Calculated properties

Task: estimate the PET-OMat-S (machine-learned potential) result for Co2Pt2SnSb (R3m, no. 160) (remark: without LO-TO splitting).
Answer: maximum zone-center phonon frequency (no LO-TO splitting) 181 1/cm

Task: estimate the PBEsol result for Ti3AlO6 (R3, no. 146) (keeping the Ti3GaO6 lattice).
Answer: ⟨d_NN⟩ 1.959 Å and mean Al-site bond distance (CN = 6) 1.942 Å

Task: estimate the MACE-MPA-0 (machine-learned potential) result for CsRbAg2F6 (I422, no. 97).
Answer: volume 18 Å^3/atom

Q: What does HSE06@PBE give for Cs2SnPbI6 (P4/m, no. 83)?
A: The calculated minimum direct band gap is 1.517 eV.
In experiments on Cs2SnPbI6 (alloy, Pnma), the band gap is 1.35 eV (film, optical absorption onset).

Task: estimate the LDA result for SnGeTe2 (P4/mmm, no. 123).
Answer: bulk modulus K 55 GPa

Task: estimate the PBE result for Hf6TiC7 (R-3m).
Answer: DOS within ~0.4 eV of E_F 0.155 states/eV per atom

Task: estimate the LDA result for Mn2HgCd (Fm-3m, no. 225).
Answer: calculated band gap 0.0 eV

Q: What does LDA give for Ti2SSe3 (P-3m1, no. 164) (P-3m1 ordering, 25% unlike pairs) (remark: doubtful: it includes the strain energy of another functional's geometry)?
A: The energy relative to the ordered P3m1 structure is 0.271 meV atom⁻¹.

Task: estimate the PBEsol result for GaAlO3 (Cm) (at 6 GPa).
Answer: volume 10 Å^3/atom

Task: estimate the r2SCAN+D3(BJ) result for TiSnTaS6 (P3m1) (+1% biaxial strain in the (0001) plane).
Answer: calculated band gap 0.0 eV

Task: estimate the PBEsol result for Cu6Ir3Pt (P-6m2, no. 187) (+1.2% (0001) biaxial strain).
Answer: DOS within ~0.2 eV of E_F 0.973 states/eV per atom and direction-averaged in-plane stress σ_ip (positive for tension) 5.281 GPa

Task: estimate the PET-OMat-S (machine-learned potential) result for Cd2SSe (P3m1).
Answer: lowest optical phonon frequency at Γ (imaginary shown as negative) 39.46 1/cm